Crystal  Symmetry  Case  Functional  Remark  Result  experimental value
TlBiSeTe  R3m  neutral Te-on-Se antisite, 28-atom cell  MS2  -  calculated largest gap near E_F 0.275 eV; calculated HOMO-LUMO gap 0.275 eV  -
monoclinic Hf2GeSiO8  C2  neutral vacancy on the oxygen sublattice (VO) (next to 1 Ge), 24-atom supercell  HSE06@PBE  -  calculated largest gap near E_F 4.486 eV; calculated HOMO-LUMO gap 4.486 eV  -
trigonal BeCdZn2S4  P3m1  neutral sulfur self-interstitial (S_i), 32-atom supercell  AM05+U  -  calculated largest gap near E_F 1.948 eV; calculated HOMO-LUMO gap 1.948 eV  -
rhombohedral Al4C3  -  substitutional cadmium on the aluminum site (CdAl) (site 2 of 2), 1-in-16 replacement  DFT-PBEsol  -  calculated largest gap near E_F 1.818 eV; calculated HOMO-LUMO gap 0.000 eV  undoped Al4C3 (R-3m): band gap 3.0 eV (approximate value)
orthorhombic tridymite (SiO2)  C2221  -  revPBE  -  calculated largest gap near E_F 6.400 eV; calculated HOMO-LUMO gap 6.400 eV  SiO2 (quartz, P3121): band gap 9.0 eV (approximate)
monoclinic WMo3S5Se3  Cm  substitutional chromium on the molybdenum site (CrMo) (site 1 of 3), 1-in-6 replacement  PBE+D3(BJ)  doubtful  calculated largest gap near E_F 0.659 eV; calculated HOMO-LUMO gap 0.659 eV  -
cubic MgZnIn4O8  F-43m  substitutional fluorine on the oxygen site (FO) (next to 3 In and 1 Zn), dopant: F, 12.5%  rSCAN  -  calculated largest gap near E_F 1.656 eV; calculated HOMO-LUMO gap 0.000 eV  -
Mg3HgO4  Cmmm  neutral Hg-on-Mg antisite (site 1 of 2), 32-atom cell  HSEsol  -  calculated largest gap near E_F 1.679 eV; calculated HOMO-LUMO gap 1.679 eV  -
rhombohedral NiO  R-3m  -  hybrid DFT (HSE06)  -  calculated largest gap near E_F 4.529 eV; calculated HOMO-LUMO gap 4.529 eV; largest atomic spin magnetic moment 1.644 μB  band gap 3.5 eV (4 K, optical reflectivity), ordered moment 2 μB (rhombohedral, for Ni, neutron diffraction)
orthorhombic TiO2  Pnma  -  PBEsol0  -  calculated largest gap near E_F 5.505 eV; calculated HOMO-LUMO gap 5.505 eV  TiO2 (phase not stated): band gap 3.2 eV
orthorhombic CsCaCl3  Cmmm  substitutional lutetium on the calcium site (LuCa), biaxially strained by -1.5% in the ordered crystal's own (110) plane, 1 out of 6  DFT (r2SCAN)  -  calculated largest gap near E_F 5.799 eV; calculated HOMO-LUMO gap 0.000 eV  -
tetragonal Cu2AlGaS4  I-4  neutral aluminum antisite on the gallium site (AlGa), 32-atom supercell  DFT-PBE  -  calculated largest gap near E_F 1.181 eV; calculated HOMO-LUMO gap 1.181 eV  -
monoclinic KH2PO3S  Cm  -  PBE0@PBE  -  calculated largest gap near E_F 6.797 eV; calculated HOMO-LUMO gap 6.797 eV  -
Al2InGaO6  P-3m1  -  DFT-PBE  -  calculated largest gap near E_F 2.529 eV; calculated HOMO-LUMO gap 2.529 eV  -
trigonal ordered Ga0.5Al0.5N  P3m1  substitutional magnesium on the aluminum site (MgAl), 1-in-9 replacement  HSE06+D3(BJ)  -  calculated largest gap near E_F 3.959 eV; calculated HOMO-LUMO gap 0.000 eV  -
triclinic Si  P-1  neutral single vacancy (VSi) (site 3 of 4), 32-atom supercell  DFT (r2SCAN)  -  calculated largest gap near E_F 0.317 eV; calculated HOMO-LUMO gap 0.317 eV  undoped Si (cubic, Fd-3m): band gap 1.12 eV (298 K)
tetragonal Na2MgZnAs2  P-4m2  neutral vacancy on the sodium sublattice (VNa), 24-atom simulation cell, -2% equibiaxial strain parallel to (001)  DFT-PBEsol  -  calculated largest gap near E_F 0.612 eV; calculated HOMO-LUMO gap 0.000 eV  -
Ga2AlAs3  Imm2  -  DFT-PBE  -  calculated largest gap near E_F 1.028 eV; calculated HOMO-LUMO gap 1.028 eV  -
KNiPS4  P42/mnm  -  DFT-PBEsol  -  calculated largest gap near E_F 0.891 eV; calculated HOMO-LUMO gap 0.891 eV  -
tetragonal LiBr  I4/mmm  substitutional sulfur on the bromine site (SBr), +2% (001) epitaxial strain, dopant fraction 1/16  revPBE  -  calculated largest gap near E_F 4.298 eV; calculated HOMO-LUMO gap 0.325 eV  undoped LiBr (rock salt, Fm-3m): band gap 7.6 eV (mostly low-temperature values)
wurtzite AlN  P63mc  Ge substituting for Al, 1 in 18  hybrid DFT (HSE06)  -  calculated largest gap near E_F 3.646 eV; calculated HOMO-LUMO gap 0.670 eV; total spin moment m_s of the cell 0.981 μB; largest atomic spin magnetic moment 0.220 μB  undoped AlN (wurtzite, P63mc): band gap 6.1 eV (0 K)
monoclinic ordered AlP0.5As0.5  Pm  substitutional bismuth on the arsenic site (BiAs) (site 2 of 3), 1-in-12 replacement  r2SCAN0  -  calculated largest gap near E_F 2.699 eV; calculated HOMO-LUMO gap 2.699 eV  -
ilmenite-type CaSnO3  -  neutral interstitial lithium atom (Li_i), 30-atom supercell  r2SCAN+rVV10  -  calculated largest gap near E_F 3.621 eV; calculated HOMO-LUMO gap 0.000 eV  undoped CaSnO3 (R-3): band gap 4.4 eV (powder, optical absorption)
trigonal In3GaSe3S  P3m1  -  PBE+D3(BJ)  -  calculated largest gap near E_F 0.507 eV; calculated HOMO-LUMO gap 0.507 eV  -
monoclinic ordered Mg0.25Zn0.75O  Cm  -2.4% biaxial strain in the (11-20) plane  HSE06@PBE  -  calculated largest gap near E_F 3.025 eV; calculated HOMO-LUMO gap 3.025 eV  Mg0.25Zn0.75O (alloy, P63mc): band gap 3.83 eV (film, optical absorption)
rhombohedral ScGa2AlO6  R3  substitutional germanium on the aluminum site (GeAl), 1-in-4 replacement  DFT (LDA)  -  calculated largest gap near E_F 3.300 eV; calculated HOMO-LUMO gap 0.000 eV  -
monoclinic Al2InGa3Sb6  Cm  -  DFT (r2SCAN)  -  calculated largest gap near E_F 0.388 eV; calculated HOMO-LUMO gap 0.388 eV  -
rhombohedral Y2O3  R-3c  neutral vacancy on the oxygen sublattice (VO), 30-atom supercell  DFT (LDA)  -  calculated largest gap near E_F 2.817 eV; calculated HOMO-LUMO gap 1.118 eV  undoped Y2O3 (Ia-3): band gap 5.6 eV (approximate)
monoclinic ScAl3O6  Cm  neutral vacancy on the oxygen sublattice (VO) (next to 3 Al and 1 Sc), 30-atom supercell  HSE03  -  calculated largest gap near E_F 3.181 eV; calculated HOMO-LUMO gap 3.181 eV  -
hexagonal BN  P-6m2  substitutional carbon on the nitrogen site (CN) (site 1 of 2), 1-in-18 replacement  HSE06@PBE  -  calculated largest gap near E_F 3.212 eV; calculated HOMO-LUMO gap 1.593 eV; total spin moment m_s of the cell 1 μB; largest atomic spin magnetic moment 0.177 μB  undoped BN (P-6m2): optical gap 6.04 eV (deep-UV cryogenic micro-photoluminescence of the exciton)
LiAgAu2I8  P-1  neutral Ag-on-Au antisite (site 1 of 2), 24-atom cell  HSE06@PBE  -  calculated largest gap near E_F 2.226 eV; calculated HOMO-LUMO gap 0.532 eV  -
monoclinic ordered GaAs0.6Sb0.4  Cm  neutral antimony antisite on the arsenic site (SbAs) (site 1 of 3), 30-atom supercell  PBEsol0  -  calculated largest gap near E_F 1.841 eV; calculated HOMO-LUMO gap 1.841 eV  GaAs0.6Sb0.4 (alloy, F-43m): band gap 0.95 eV (298 K, E0 transition; flash-evaporated films and bulk samples, optical measurement)